| compound | symmetry | system | measured | method | remark | result |
|---|---|---|---|---|---|---|
| Cd₅Mg₃S₇Te | Cm, monoclinic | - | - | r2SCAN meta-GGA | - | formation energy per atom -1.1 eV/atom |
| IrSnTe4 | C2/m | - | - | r2SCAN meta-GGA | - | electronic density of states near the Fermi level (within about 0.4 eV) 0.432 states/eV per atom |
| Cu₂Ge₂U | I4/mmm, tetragonal | - | - | SevenNet-0 (machine-learned potential) | - | formation energy per atom -0.2 eV/atom |
| Ba₃Nb₂O₉Sr | P-3m1, trigonal | +2.4% [11-20] uniaxial strain | unstrained Ba3Nb2O9Sr (P63/mmc): volume = 16.33 Å³/atom (diffraction) | r²SCAN+rVV10 | - | volume 16 Å3/atom |
| MgRh₄TiZn₂ | P4/mmm, tetragonal | - | - | DFT (PBEsol) | - | c33 252.0 GPa; c44 101.5 GPa; Poisson's ratio (Hill) 0.307; longitudinal wave speed cL in a polycrystal 5.619 km/s; speed of sound (shear waves, polycrystal) 2.967 km/s; θD from elastic constants 412.9 K |
| NdNi4Cu | Cmmm | +1.5% biaxial strain in the (001) plane, other dimensions held | - | DFT (PBEsol) | doubtful: the run may have ended in a false, metastable or unconverged electronic or spin state | electronic density of states near the Fermi level (within about 0.2 eV) 2.796 states/eV per atom; electron spin polarization in an energy window around EF 80.85 %; strain-induced change in total energy 14.38 meV/atom |
| monoclinic InNbO₄ | - | +0.5% [010] uniaxial strain | - | G0W0+BSE | - | exciton binding energy (lowest direct state) 0.540 eV; optical gap (lowest bright exciton) 4.867 eV; reflectance at 589 nm 15.13 %; index of refraction at 589 nm 2.273 |
| Pd₃Pt₃Y₂ | Pmmm, orthorhombic | biaxially strained by +2% in the (001) plane | - | r2SCAN meta-GGA | - | lattice parameter a 4.143 Å; unit-cell edge length b 4.177 Å; lattice parameter c 8.083 Å; density 12.85 g/cc; mean nearest-neighbour (NN) spacing 2.892 Å; shortest bond length from Pd to its first coordination sphere 2.889 Å |